{"formula": "MgTeO3 (magnesium tellurite)", "sg": "Pnma", "xc": "r2SCAN", "slope of Eg versus pressure [meV/GPa]": -38.6, "calculated band gap volume deformation potential [eV]": 2.08, "calculated rate of change of the minimum vertical gap with the natural logarithm of volume [eV]": 1.87, "K [GPa]": 53.8}
{"formula": "Co2CrS4", "sg": "Imma", "xc": "r2SCAN", "slope of Eg versus pressure [meV/GPa]": -37.4, "calculated band gap volume deformation potential [eV]": 3.69, "calculated rate of change of the minimum vertical gap with the natural logarithm of volume [eV]": 3.46, "logarithmic volume derivative of the magnetic moment": 0.56, "K [GPa]": 98.6}
{"formula": "CdZnSn2As4", "sg": "I-4", "xc": "r2SCAN+rVV10", "slope of Eg versus pressure [meV/GPa]": 74.1, "calculated band gap volume deformation potential [eV]": -4.52, "calculated rate of change of the minimum vertical gap with the natural logarithm of volume [eV]": -4.52, "K [GPa]": 60.9}
{"formula": "Sr8CaP6", "sg": "R-3", "xc": "r2SCAN+rVV10", "slope of Eg versus pressure [meV/GPa]": -111, "calculated band gap volume deformation potential [eV]": 4.30, "calculated rate of change of the minimum vertical gap with the natural logarithm of volume [eV]": 2.48, "K [GPa]": 38.7}
{"formula": "CrB6H16", "sg": "P-1", "xc": "r2SCAN+rVV10", "slope of Eg versus pressure [meV/GPa]": -78.3, "calculated band gap volume deformation potential [eV]": 0.87, "calculated rate of change of the minimum vertical gap with the natural logarithm of volume [eV]": 0.88, "logarithmic volume derivative of the magnetic moment": 0.03, "K [GPa]": 11.1}
{"formula": "malayaite (CaSnSiO5)", "xc": "r2SCAN", "slope of Eg versus pressure [meV/GPa]": 61.9, "calculated band gap volume deformation potential [eV]": -7.45, "calculated rate of change of the minimum vertical gap with the natural logarithm of volume [eV]": -7.13, "K [GPa]": 120}
{"formula": "CsPCl6", "sg": "R-3m", "xc": "r2SCAN+rVV10", "slope of Eg versus pressure [meV/GPa]": -89.9, "calculated band gap volume deformation potential [eV]": 1.38, "calculated rate of change of the minimum vertical gap with the natural logarithm of volume [eV]": 2.33, "K [GPa]": 15.3}
{"formula": "NiPtF6", "sg": "Fm-3m", "xc": "r2SCAN+U", "slope of Eg versus pressure [meV/GPa]": 30.6, "calculated band gap volume deformation potential [eV]": -2.92, "calculated rate of change of the minimum vertical gap with the natural logarithm of volume [eV]": -2.92, "logarithmic volume derivative of the magnetic moment": 0.07, "K [GPa]": 95.3}
{"formula": "YAg3Sc2Te6", "sg": "C2/m", "xc": "r2SCAN+rVV10", "slope of Eg versus pressure [meV/GPa]": -40.6, "calculated band gap volume deformation potential [eV]": 2.32, "calculated rate of change of the minimum vertical gap with the natural logarithm of volume [eV]": 1.73, "K [GPa]": 57.0}
{"formula": "C4H14N2O7S2Zn", "sg": "P-1", "xc": "r2SCAN+rVV10", "slope of Eg versus pressure [meV/GPa]": 79.0, "calculated band gap volume deformation potential [eV]": -1.88, "calculated rate of change of the minimum vertical gap with the natural logarithm of volume [eV]": -2.43, "K [GPa]": 23.8}
{"formula": "alpha-Na2PtO3", "sg": "C2/c", "xc": "r2SCAN", "slope of Eg versus pressure [meV/GPa]": 30.3, "calculated band gap volume deformation potential [eV]": -3.27, "calculated rate of change of the minimum vertical gap with the natural logarithm of volume [eV]": -2.96, "K [GPa]": 108}
{"formula": "C12H14N2O", "sg": "P21", "xc": "r2SCAN+rVV10", "slope of Eg versus pressure [meV/GPa]": -63.8, "calculated band gap volume deformation potential [eV]": 0.77, "calculated rate of change of the minimum vertical gap with the natural logarithm of volume [eV]": -0.06, "K [GPa]": 12.1}
{"formula": "Al(SeO4)F", "sg": "C2/c", "xc": "r2SCAN", "slope of Eg versus pressure [meV/GPa]": 58.5, "calculated band gap volume deformation potential [eV]": -4.51, "calculated rate of change of the minimum vertical gap with the natural logarithm of volume [eV]": -4.51, "K [GPa]": 77.2}
{"formula": "BiInGeO5", "sg": "C2/c", "xc": "r2SCAN", "slope of Eg versus pressure [meV/GPa]": 44.6, "calculated band gap volume deformation potential [eV]": -4.82, "calculated rate of change of the minimum vertical gap with the natural logarithm of volume [eV]": -4.75, "K [GPa]": 108}
{"formula": "ReC2O2I2", "sg": "R-3", "xc": "r2SCAN+rVV10", "slope of Eg versus pressure [meV/GPa]": -149, "calculated band gap volume deformation potential [eV]": 1.49, "calculated rate of change of the minimum vertical gap with the natural logarithm of volume [eV]": 1.30, "logarithmic volume derivative of the magnetic moment": 0.19, "K [GPa]": 10.0}
{"formula": "Ba2Cu2TeSF2", "sg": "P4mm", "xc": "r2SCAN", "slope of Eg versus pressure [meV/GPa]": -11.6, "calculated band gap volume deformation potential [eV]": 0.68, "calculated rate of change of the minimum vertical gap with the natural logarithm of volume [eV]": 0.68, "K [GPa]": 58.3}
{"formula": "ZnNi2IrO6", "sg": "R3", "xc": "r2SCAN+U", "slope of Eg versus pressure [meV/GPa]": -12.5, "calculated band gap volume deformation potential [eV]": 2.12, "calculated rate of change of the minimum vertical gap with the natural logarithm of volume [eV]": 2.55, "logarithmic volume derivative of the magnetic moment": 0.67, "K [GPa]": 169}
{"formula": "ScTaO4 (scandium tantalate)", "sg": "Pnc2", "xc": "r2SCAN", "slope of Eg versus pressure [meV/GPa]": 2.7, "calculated band gap volume deformation potential [eV]": -0.50, "calculated rate of change of the minimum vertical gap with the natural logarithm of volume [eV]": -0.50, "K [GPa]": 185}
{"formula": "Mg(NH3)2I2", "sg": "C2/m", "xc": "r2SCAN+rVV10", "slope of Eg versus pressure [meV/GPa]": 167, "calculated band gap volume deformation potential [eV]": -2.72, "calculated rate of change of the minimum vertical gap with the natural logarithm of volume [eV]": -2.25, "K [GPa]": 16.2}
{"formula": "Pb2ZrTiO6 (PZT 50/50)", "sg": "P4mm", "xc": "r2SCAN", "slope of Eg versus pressure [meV/GPa]": -0.1, "calculated band gap volume deformation potential [eV]": 0.01, "K [GPa]": 95.7, "observed": "PbZr0.5Ti0.5O3 (alloy): bulk modulus 76 GPa (ceramic, sample possibly porous)"}
{"formula": "C7H8CuIN2O2", "sg": "P-1", "xc": "r2SCAN+rVV10", "slope of Eg versus pressure [meV/GPa]": -58.7, "calculated band gap volume deformation potential [eV]": 0.88, "calculated rate of change of the minimum vertical gap with the natural logarithm of volume [eV]": 0.87, "K [GPa]": 15.0}
{"formula": "Ca3Co2O6", "sg": "C2/c", "xc": "r2SCAN+U", "slope of Eg versus pressure [meV/GPa]": -4.1, "calculated band gap volume deformation potential [eV]": 0.59, "calculated rate of change of the minimum vertical gap with the natural logarithm of volume [eV]": 0.72, "logarithmic volume derivative of the magnetic moment": 0.14, "K [GPa]": 143, "observed": "Ca3Co2O6 (R-3c): bulk modulus 154 GPa (powder, 295 K, synchrotron XRD in a diamond anvil cell to 32 GPa)"}
{"formula": "Cs2PbCl6 (cesium hexachloroplumbate(IV))", "sg": "Fm-3m", "xc": "r2SCAN+rVV10", "slope of Eg versus pressure [meV/GPa]": -125, "calculated band gap volume deformation potential [eV]": 1.93, "calculated rate of change of the minimum vertical gap with the natural logarithm of volume [eV]": 1.93, "K [GPa]": 15.5}
{"formula": "B1 silver chloride", "xc": "r2SCAN", "slope of Eg versus pressure [meV/GPa]": -0.5, "calculated band gap volume deformation potential [eV]": 0.02, "calculated rate of change of the minimum vertical gap with the natural logarithm of volume [eV]": -3.46, "K [GPa]": 50.5, "observed": "bulk modulus 44.5 GPa (single crystal, 260 K, from single-crystal elastic constants)"}
{"formula": "CaMnF4", "sg": "P4/nbm", "xc": "r2SCAN+U", "slope of Eg versus pressure [meV/GPa]": 25.9, "calculated band gap volume deformation potential [eV]": -1.96, "calculated rate of change of the minimum vertical gap with the natural logarithm of volume [eV]": -2.66, "logarithmic volume derivative of the magnetic moment": 0.06, "K [GPa]": 75.9}
{"formula": "NdCuOTe", "sg": "P4/nmm", "xc": "r2SCAN", "remark": "4f levels left out", "slope of Eg versus pressure [meV/GPa]": 23.3, "calculated band gap volume deformation potential [eV]": -1.73, "calculated rate of change of the minimum vertical gap with the natural logarithm of volume [eV]": 2.10, "K [GPa]": 74.5}
{"formula": "Mg2SnVO6", "sg": "P1", "xc": "r2SCAN+U", "slope of Eg versus pressure [meV/GPa]": -7.1, "calculated band gap volume deformation potential [eV]": 1.28, "calculated rate of change of the minimum vertical gap with the natural logarithm of volume [eV]": 1.33, "logarithmic volume derivative of the magnetic moment": 0.44, "K [GPa]": 180}
{"formula": "La2InN3", "sg": "C2/c", "xc": "r2SCAN", "slope of Eg versus pressure [meV/GPa]": 10.9, "calculated band gap volume deformation potential [eV]": -1.00, "calculated rate of change of the minimum vertical gap with the natural logarithm of volume [eV]": -1.00, "K [GPa]": 91.7}
{"formula": "WMoTe2Se2", "sg": "P-3m1", "xc": "r2SCAN+rVV10", "slope of Eg versus pressure [meV/GPa]": 32.7, "calculated band gap volume deformation potential [eV]": -1.20, "calculated rate of change of the minimum vertical gap with the natural logarithm of volume [eV]": -1.23, "K [GPa]": 36.6}
{"formula": "KW3Cl9", "sg": "P-31m", "xc": "r2SCAN+U", "slope of Eg versus pressure [meV/GPa]": -28.5, "calculated band gap volume deformation potential [eV]": 0.40, "calculated rate of change of the minimum vertical gap with the natural logarithm of volume [eV]": 0.27, "logarithmic volume derivative of the magnetic moment": 0.65, "K [GPa]": 14.2}
{"formula": "NiV2F12", "sg": "P-1", "xc": "r2SCAN+U+rVV10", "slope of Eg versus pressure [meV/GPa]": -26.2, "calculated band gap volume deformation potential [eV]": 0.68, "calculated rate of change of the minimum vertical gap with the natural logarithm of volume [eV]": 0.75, "logarithmic volume derivative of the magnetic moment": -0.01, "K [GPa]": 25.9}
{"formula": "Rb2KAlF6", "sg": "Fm-3m", "xc": "r2SCAN", "slope of Eg versus pressure [meV/GPa]": 149, "calculated band gap volume deformation potential [eV]": -6.77, "calculated rate of change of the minimum vertical gap with the natural logarithm of volume [eV]": -6.77, "K [GPa]": 45.3}